Simulation summary

## HeNiO<sub>2</sub> in R-3m
r2SCAN+rVV10 results
magnetic moment per atom: 0.0 μB/atom

## NbBO4 in I41/amd
PET-MAD, quasi-harmonic to first order (on a structure that the potential relaxed and DFT didn't) results
α<sub>L</sub> (directional avg., 300 K, ML potential): 4.1 ppm/K
average linear CTE (300–1000 K, MLIP): 5.9 ppm/K
MLIP-predicted mode-averaged Gruneisen parameter at room temperature: 1.07
a-axis CTE at room temperature (MLIP): 5.0 ppm/K
coefficient of thermal expansion in the b direction at room temperature calculated with a machine learning interatomic potential: 5.0 ppm/K
MLIP-predicted c-axis CTE at room temperature: 2.5 ppm/K

## InAgF<sub>4</sub> in I4<sub>1</sub>/a
HSE results
calculated direct band gap: 2.55 eV

## Mn<sub>3</sub>Cd<sub>2</sub>Te<sub>5</sub> in Cm
r2SCAN+rVV10 results
magnetic moment per atom: 0.0 μB/atom

## FeKO<sub>2</sub> in Pna2<sub>1</sub>
r2SCAN+U results
ΔE<sub>f</sub>: -1.8 eV atom⁻¹
experimental value: FeKO2 (Pbca): formation enthalpy = -691 kJ/mol (298 K, thermochemical tables)

## Al<sub>5</sub>Cu<sub>5</sub>Ta<sub>6</sub>Si<sub>2</sub> in C2/m
GGA-PBE results
energy above the lowest-energy combination of other phases: 18 meV/atom

## SnMgAg<sub>4</sub>Te<sub>4</sub> in R-3m
HSEsol results
V/N: 26 Å3/atom

## Y<sub>2</sub>Te<sub>3</sub> in Pnma, gap: HSE06, wavelength: 589, thickness: 500
r2SCAN+rVV10 with independent particles and HSE06's gap, at long wavelengths results
zero-frequency IPA refractive index n(0): 3.27
Δn(ω→0) in the IPA: 0.110